KInCl₃ (R3), substitutional Ga on the In site (Ga_{In}) (site 1 of 2), substituted fraction x = 1/8 | r2SCAN meta-GGA | lattice parameter a 7.547 Å | c lattice constant 18.99 Å | ⟨d⟩ from the doped site to its 6 NNs 3.001 Å | lattice volume change on a per-atom basis -1.474 %
LaPdGe2Si, (100) film, about 11 Å thick (on the ordered crystal's own axes), with Y for the outermost La | rev-vdW-DF2 | electron work function 4.22 eV
Ge (P-3m1), Ta substituting for Ge, 1 in 36 | r2SCAN meta-GGA | lattice parameter a 4.010 Å | c lattice constant 6.624 Å | ⟨d⟩ from the doped site to its 4 NNs 2.524 Å
Ca₃Ir₄Si₄ (I4̄2m), substitutional Ag on the Ir site (Ag_{Ir}), substituted fraction x = 1/12 | optB88-vdW | DOS near EF (about ±0.4 eV) 0.325 states/eV per atom
MgAgBi (F4̄3m), (110) surface, 11.7 Å thick film | HSE06 hybrid DFT | DOS near EF (about ±0.2 eV) 0.104 states/eV per atom
Th₂S₂SeH₂, substitutional Ce on the Th site (Ce_{Th}) in a sheet, with 25% cerium | rev-vdW-DF2+U (remark: doubtful) | CBM depth below vacuum 6.10 eV
Ti3Fe2Pd, (110) film, about 8 Å thick (on the ordered crystal's own axes) | DFT (PBEsol) | electron work function 4.36 eV
Sc₅Si₂Bi (Fmmm), substitutional Zn on the Si site (Zn_{Si}), substituted fraction x = 1/8 | HSE06 hybrid DFT | energy of substitution 1.20 eV
foordite (Nb₂SnO₆) | HSE06 hybrid DFT | ΔHf -2.43 eV/atom
HfNi₄Au (F4̄3m), neutral Ni vacancy (V_{Ni}), 24-atom supercell | N12 | DOS near EF (about ±0.4 eV) 0.823 states/eV per atom
Hf₂Pt₉Bi (P4/mmm), neutral Pt vacancy (V_{Pt}) (site 3 of 4), 24-site supercell, all Δμ = 0 relative to the elemental phases | HSE06 hybrid DFT (remark: doubtful: it includes the strain energy of another functional's geometry) | formation energy E_f 2.33 eV
In₂GaAlAs₄ (P3m1), substitutional Cd on the In site (Cd_{In}) (site 1 of 2), substituted fraction x = 1/8 | PET-OMAD-S (machine-learned potential) | energy of substitution 0.62 eV
monazite-type BiPO₄ (P2₁/c), substitutional Sb on the P site (Sb_{P}), substituted fraction x = 1/4 | PBEsol+D3(BJ) | calculated largest Eg near the Fermi energy 2.905 eV | calculated HOMO-LUMO gap 2.905 eV [experiment: undoped BiPO4 (P21/c): band gap = 3.92 eV (powder, diffuse reflectance)]
CdHg2S2Se (Cmc21), (010) surface, 7.3 Å film | SG4 | IP 5.49 eV
Sc₂PdAg (Fm3̄m), (110) surface, 7.0 Å thick film | AM05 | DOS near EF (about ±0.2 eV) 0.943 states/eV per atom
YSc₄Hf (Amm2), substitutional Ti on the Y site (Ti_{Y}), substituted fraction x = 1/6 | DFT (PBEsol) | DOS near EF (about ±0.4 eV) 1.492 states/eV per atom
ZrPd4Zn5 (P4/mmm), (110) surface, 4.3 Å film | MACE-MPA-0 (machine-learned potential) | surface energy per unit area 1.17 J/m²
MgPd₃O₆ (Cmmm), substitutional Ir on the Pd site (Ir_{Pd}) (6-fold site), substituted fraction x = 1/12 | HSE06 hybrid DFT (remark: doubtful: it includes the strain energy of another functional's geometry) | energy of substitution -1.13 eV
Pd₂Al (Pnma), substitutional Li on the Al site (Li_{Al}), substituted fraction x = 1/8 | r2SCAN meta-GGA | DOS near EF (about ±0.4 eV) 0.334 states/eV per atom
CdPbAsP (Cc), (010) surface, 12.9 Å film | r2SCAN meta-GGA | CBM depth below vacuum 4.71 eV
Ag₄CdGe₂S₇ (Cc), substitutional Te on the S site (Te_{S}) (site 6 of 7), substituted fraction x = 1/14 | DFT-LDA (remark: doubtful: it includes the strain energy of another functional's geometry) | energy of substitution 0.75 eV
SiTe (Cmc2₁) | r²SCAN+D4 | volume per atom 28.9 Å^3/atom
CrAu₁₂In₃ (P4/mmm) | DFT (PBEsol) | DOS near EF (about ±0.4 eV) 0.379 states/eV per atom | spin polarisation near the Fermi level -0.42 % | largest on-site spin moment 3.740 Bohr magnetons
Cs₂HgBr (Cmcm), (001) surface, 10.3 Å thick film | r2SCAN meta-GGA | mean nearest-neighbour distance 3.422 Å | slab thickness between the outermost nuclei 8.256 Å | separation of the closest pair of atoms 2.978 Å